DFT results

We ran PET-OMat-S (machine-learned potential) on MoSi2-type Ti<sub>2</sub>Pd in I4/mmm (biaxially strained by -1.5% in the (100) plane) and found that its lowest Γ-point phonon frequency excluding acoustic modes (imaginary reported as negative) is 153.1 cm-1.

We ran AM05 on YRu<sub>2</sub>P<sub>2</sub> in I4/mmm and found that its density of electronic states g(E) within roughly 0.2 eV on either side of the Fermi level is 0.380 states/eV per atom.

When Sr<sub>2</sub>Sc<sub>2</sub>O<sub>5</sub> in P4/mmm is calculated with r2SCAN, the volume per atom is 14 Å³ per atom.

When ordered Ba<sub>0.5</sub>Ca<sub>0.5</sub>ZnAg in P-3m1 is calculated with r2SCAN, the density of electronic states g(E) within roughly 0.2 eV on either side of the Fermi level is 0.604 states/eV per atom, the polarization-averaged intraband plasma energy is 4.506 eV, the Drude plasma frequency for light polarized in the basal plane is 5.266 eV, the directionally averaged resistivity–mean free path product is 15.84 10⁻¹⁶ Ω m² and the in-plane ρλ product is 12.22 10⁻¹⁶ Ω m².

We ran HSE06 on kesterite-type Cu<sub>2</sub>MgSnS<sub>4</sub> and found that its calculated direct band gap is 1.435 eV. Experimentally, Cu2MgSnS4 (I-4) has a band gap of 1.55 eV (film, optical absorption).

We ran WC on Ge2HfSi2W in P4mm and found that its calculated bandgap is 0.0 eV.

We ran PBEsol on BaCdPt<sub>2</sub>Al in I-4m2 (remark: doubtful: it relaxed to a cell whose proportions differ from the given one's by over 8%; without LO-TO splitting) and found that its highest phonon wavenumber at q = 0 (without LO–TO splitting) is 220 cm-1.

When Sc3As2S in Immm (-3% biaxial strain in the (100) plane, other dimensions held) is calculated with PBEsol (remark: doubtful: the average over energy may be far from the value at the Fermi level itself, and can even change the other way), the density of electronic states g(E) within roughly 0.2 eV on either side of the Fermi level is 0.279 states/eV per atom.

When BaSi<sub>6</sub>N<sub>8</sub>O in Imm2 is calculated with PBEsol, the lowest Γ-point phonon frequency excluding acoustic modes (imaginary reported as negative) is 58.77 cm-1, the mean clamped-ion dielectric constant is 4.293 and the directionally averaged long-wavelength refractive index is 2.072.

We ran PET-OMat-S (machine-learned potential) on Ag<sub>3</sub>AuSe<sub>2</sub> in R32 and found that its ΔH<sub>f</sub> is -0.1 eV atom⁻¹. When Ag3AuSe2 (I4132) is measured, the formation enthalpy is -77 kJ/mol (at 298 K, by galvanic cell measurements).

We ran PBEsol+DMFT on CoPt<sub>3</sub>O<sub>6</sub> in Cmmm (external pressure of 8 GPa) (remark: not the ground state) and found that its largest long-lived d-shell local moment in the paramagnetic state is 2.899 μ_B and its max. d-shell μ<sub>inst</sub> is 2.919 μ_B.

When HfV<sub>5</sub> in P-3m1 (keeping the NbV<sub>5</sub> lattice) is calculated with PBEsol, the calculated bandgap is 0.0 eV.

We ran HSE06 on PbGeTe4 in I422 (+0.5% biaxial strain in the (001) plane) and found that its volume per atom is 31 Å³ per atom.

When KMg<sub>4</sub>Bi<sub>3</sub> in P4/mmm is calculated with AM05, the ΔH<sub>f</sub> is -0.3 eV atom⁻¹.

When ZnSiF<sub>6</sub> in Fm-3m is calculated with r2SCAN, the volumetric mass density is 3.404 g/cc, the average nearest-neighbour interatomic distance is 1.729 Å, the a-axis length is 7.397 Å and the average distance from the Zn site to its 6 nearest neighbors is 2.010 Å.

We ran PBEsol on Ti<sub>3</sub>ZnAl<sub>3</sub>Si<sub>2</sub> in P-62m and found that its c<sub>33</sub> is 163.6 GPa, its c<sub>44</sub> is 93.07 GPa, its Hill-averaged Poisson ratio is 0.279, its polycrystalline longitudinal elastic wave velocity v<sub>l</sub> is 7.120 km/s, its transverse wave speed c<sub>T</sub> in a polycrystalline solid is 3.943 km/s and its Debye temperature from elastic constants is 532.8 K.

We ran r2SCAN on B3 BeTe (shear strain of +1.5% between the [110] and [001] directions) and found that its average nearest-neighbour interatomic distance is 2.443 Å, its minimum first-shell distance around Te is 2.443 Å and its longest Te bond length in the first coordination shell is 2.462 Å.

When YRhH<sub>6</sub> in R-3m (keeping the LaRhH<sub>6</sub> lattice) is calculated with HSE06, the calculated bandgap is 2.2 eV.

We ran r2SCAN on CsKAuP in P21/m (at 2 GPa) (remark: doubtful) and found that its static relative permittivity is 11.

We ran MS-PBEl on SrAg<sub>2</sub>Al<sub>2</sub> in I4/mmm and found that its density of electronic states g(E) within roughly 0.2 eV on either side of the Fermi level is 0.456 states/eV per atom.

When InGaAsP in Cc is calculated with PET-OMAD-S (machine-learned potential), the energy relative to the composition-weighted average of InGaP<sub>2</sub> and InGaAs<sub>2</sub> in their I-42d forms is 1.055 meV/atom.

We ran r2SCAN on Lu2O2S in P-3m1 (on the lattice of Sc2O2S) and found that its average nearest-neighbour interatomic distance is 2.232 Å and its average distance from the Lu site to its 4 nearest neighbors is 2.141 Å.

We ran SCAN on CoTeI in Pmmn (+2.4% uniaxial strain parallel to [100]) and found that its density of electronic states g(E) within roughly 0.2 eV on either side of the Fermi level is 0.307 states/eV per atom.

We ran HSE12 on Nb<sub>2</sub>Cu in I4/mcm and found that its density of electronic states g(E) within roughly 0.2 eV on either side of the Fermi level is 0.495 states/eV per atom.

We ran LDA on Pd<sub>2</sub>PtAu in P4/mmm and found that its density of electronic states g(E) within roughly 0.2 eV on either side of the Fermi level is 1.524 states/eV per atom and its mean Fermi velocity ⟨v<sub>F</sub>⟩ is 2.705 10⁵ m/s.

When W<sub>3</sub>TaSi<sub>8</sub> in P4/mmm is calculated with PBEsol, the lowest Γ-point phonon frequency excluding acoustic modes (imaginary reported as negative) is 92.60 cm-1, the phonon-limited basal-plane resistivity at 300 K is 15.10 micro-ohm cm, the ρ<sub>ph</sub>(300 K) along c is 31.44 micro-ohm cm, the EPC constant λ is 0.181 and the 300 K electron mean free path is 18.38 nm.

When ordered SnCdSe<sub>0.5</sub>Te<sub>1.5</sub> in Pm is calculated with PBEsol, the hole effective mass m<sub>h</sub>* harmonically averaged over directions is 0.503 m0, the shear modulus (VRH average) is 12.35 GPa, the Young's modulus E in the Hill approximation is 33.17 GPa, the Γ-point frequency of the computational cell's topmost phonon branch is 166.7 cm-1, the Hill-averaged Poisson ratio is 0.343 and the polycrystalline longitudinal elastic wave velocity v<sub>l</sub> is 2.955 km/s.

We ran G0W0+BSE on MgCO<sub>3</sub> in P321 (under uniaxial strain of +2% in the [0001] direction, other dimensions fixed) and found that its binding energy of the first direct exciton is 3.114 eV, its lowest bright exciton energy is 7.125 eV and its refractive index n at 589 nm with electron-hole interaction is 1.643. Experimentally, unstrained MgCO3 (trigonal) has a refractive index of 1.7 (at 589 nm, higher of two listed values).

We ran MACE-MPA-0 (machine-learned potential) on PbGe3 in R-3m (on the lattice of SnGe3) and found that its lowest Γ-point phonon frequency excluding acoustic modes (imaginary reported as negative) is 21.15 cm-1.

We ran HSE06 on MgCrBr6 in R-3 and found that its volume per atom is 26 Å³ per atom.

When NbSi<sub>4</sub>C<sub>5</sub> in P3m1 is calculated with r²SCAN+SOC, the density of electronic states g(E) within roughly 0.2 eV on either side of the Fermi level is 0.282 states/eV per atom.

We ran r2SCAN on Ni2PtAg3Bi6 in R-3 (+0.5% biaxial strain in the (0001) plane) and found that its strain perpendicular to the (0001) plane is -0.538 %.